First-principles data

## fluorite-type silicon(IV) oxide, at 8 GPa
PBE results
theoretical density: 4.234 g cm⁻³
mean nearest-neighbour distance: 1.971 Å
minimum distance from Si to any other atom: 1.971 Å
expt.: SiO2 (hexagonal quartz-like) at ambient pressure: density = 2.65 g/cm³

## GeZr$_{2}$O$_{6}$ (C2, #5)
LDA results
remark: doubtful
hole effective mass (harmonic mean over directions): 3.469 m_0

## PbMg4SeTe4 (R3m)
r2SCAN results
lattice constant a: 4.510 Å
cell length c: 58.48 Å
theoretical density: 4.321 g cm⁻³
mean nearest-neighbour distance: 2.760 Å

## rhombohedral trinickel disulphide, +3% isotropic strain within the (0001) plane
r2SCAN results
calculated bandgap: 0.0 eV
expt.: unstrained Ni3S2 (R32): band gap = 0 eV (a metal, no gap)

## Mn$_{2}$ZrSnO$_{6}$ (R3, #146)
MACE-MPA-0 (machine-learned potential) results
cell volume per atom: 13 A^3/atom

## Sb$_{3}$AsS$_{3}$ (R3m, #160)
PBEsol results
hole effective mass (harmonic mean over directions): 1.046 m_0

## caesium tetrachloromercurate (P2$_{1}$, #4), +1.6% biaxial strain in (010), no Poisson relaxation
PBEsol results
calculated minimum vertical band gap: 2.928 eV

## Pb$_{6}$C$_{5}$Ge (P3m1, #156)
rev-vdW-DF2 results
remark: doubtful: the average over energy may be far from the value at the Fermi level itself, and can even change the other way
average DOS within approximately ±0.4 eV of the Fermi level: 0.197 states/eV per atom

## Fe$_{3}$MnPtNi (P4mm, #99), -2.25% isotropic strain within the (001) plane
PBEsol results
remark: doubtful
perpendicular strain ε$_{⊥}$ along the (001) normal: 2.061 %

## tin(II) oxide, free-standing 2D crystal, uniaxial strain ε$_{xx}$ = +1.2%, x ∥ shortest lattice vector
r2SCAN results
electron affinity χ: 2.3 eV

## ordered Ba$_{0.75}$Ca$_{0.25}$ (Pm$\bar{3}$m, #221)
PET-OMAD-S (machine-learned potential) results
cell volume per atom: 54 A^3/atom

## tetragonal LaOBiS$_{2}$
LDA results
cell volume per atom: 22 A^3/atom

## carbon dioxide (C2, #5)
HSE06@PBE results
calculated minimum vertical band gap: 10.07 eV

## Hf$_{2}$Ta$_{3}$C$_{5}$ (C2/m, #12)
r2SCAN results
theoretical density: 13.75 g cm⁻³
mean nearest-neighbour distance: 2.246 Å
lattice constant a: 10.12 Å
lattice parameter b: 4.529 Å
cell length c: 7.150 Å
angle between the a and c axes of the conventional cell: 135.0 degrees

## Ti$_{2}$HfCN$_{2}$ (P3m1, #156), +1% isotropic strain within the (0001) plane
WC results
average DOS within approximately ±0.2 eV of the Fermi level: 0.371 states/eV per atom

## Pt$_{3}$PdGeSi$_{3}$ (Pm, #6), +1.6% isotropic strain within the (001) plane
PBE results
calculated bandgap: 0.0 eV

## GeSi9 (Cm), +2% uniaxial strain along [010]
PET-MAD-S 1.6 (machine-learned potential) results
cell volume per atom: 21 A^3/atom

## epsilon-FeSi (P213), -0.8% biaxial strain in the (001) plane
PBEsol results
remark: without LO-TO splitting
top zone-centre optical mode: 491 cm⁻¹
expt.: unstrained FeSi (cubic B20, P213): highest zone-centre phonon = 436 cm⁻¹ (Raman scattering)

## In$_{3}$Ag$_{5}$O$_{4}$ (Cmmm, #65)
TPSS results
remark: doubtful: it includes the strain energy of another functional's geometry
ΔE$_{f}$: -0.4 eV/atom

## HfMoCo$_{2}$Si$_{2}$ (Pmc2$_{1}$, #26), -1.5% isotropic strain within the (001) plane
PBE results
cell volume per atom: 13 A^3/atom

## SnSi$_{11}$ (Cm, #8), -1.5% isotropic strain within the (001) plane
PBEsol results
strain energy per atom: 4.950 meV/atom
average in-plane normal stress (+ tensile, − compressive): -2.501 GPa

## ordered ZnSe$_{0.5}$Te$_{0.5}$ (R3m, #160), +2.4% isotropic strain within the (0001) plane
PET-MAD-S 1.6 (machine-learned potential) results
cell volume per atom: 26 A^3/atom

## orthorhombic NaTaO3 (Pnma), at 8 GPa
PBEsol results
maximum first-shell Na–neighbour separation r$_{max}$: 2.669 Å
volume change: -5.494 %

## LiC (Immm, #71)
PBEsol results
cell volume per atom: 12 A^3/atom
expt.: volume = 11.99 Å³/atom (diffraction)